Computed values

## TiNbN2 (titanium niobium nitride) in P-6m2, No. 187
DFT-PBEsol results
heat of formation: -1.50 eV atom⁻¹

## MgGeP2 in R-3m
SevenNet-0 (machine-learned potential) results
heat of formation: -0.25 eV atom⁻¹

## Ga2AlP2As in P3m1, No. 156
DFT-PBE results
heat of formation: -0.44 eV atom⁻¹

## Ta2VTiC2 in P3m1
DFT-PBEsol results
heat of formation: -0.58 eV atom⁻¹

## ordered Al0.25In0.75Sb in P-43m, No. 215
DFT-PBEsol results
heat of formation: -0.08 eV atom⁻¹

## intermetallic Li5Sn2 in R-3m, No. 166
DFT-PBEsol results
heat of formation: -0.43 eV atom⁻¹
measured: formation enthalpy -282 kJ/mol (δ)

## VZrTiN3 in I4mm
DFT-PBE results
remark: doubtful: it includes the strain energy of another functional's geometry
heat of formation: -1.42 eV atom⁻¹

## Ta3HfC4 in P4/mmm
DFT-PBEsol results
heat of formation: -0.77 eV atom⁻¹

## In2GaAsSb2 in I-4m2, No. 119
DFT-PBEsol results
heat of formation: -0.11 eV atom⁻¹

## vacancy-ordered double perovskite rubidium chloroplatinate
DFT (r2SCAN) results
heat of formation: -1.48 eV atom⁻¹
measured: formation enthalpy -1245.6 kJ/mol (298 K)

## TiRuPtSi2 in I-4m2
DFT-PBEsol results
heat of formation: -0.67 eV atom⁻¹

## BP (boron monophosphide) in P63/mmc, No. 194
DFT-PBEsol results
heat of formation: 0.67 eV atom⁻¹
measured: BP (cubic, F-43m): formation enthalpy -29 kcal/mol (295 K, from violet phosphorus)

## cubic caesium silver bismuth chloride
rSCAN results
remark: doubtful: it includes the strain energy of another functional's geometry
heat of formation: -1.57 eV atom⁻¹

## ZrTaCN in P4/mmm, No. 123
DFT (LDA) results
heat of formation: -1.38 eV atom⁻¹

## wurtzite zinc monosulfide
DFT (r2SCAN) results
heat of formation: -0.98 eV atom⁻¹
measured: ZnS (F-43m): formation enthalpy -206.1 kJ/mol

## B2NP in P-4m2, No. 115
DFT-PBEsol results
heat of formation: -0.38 eV atom⁻¹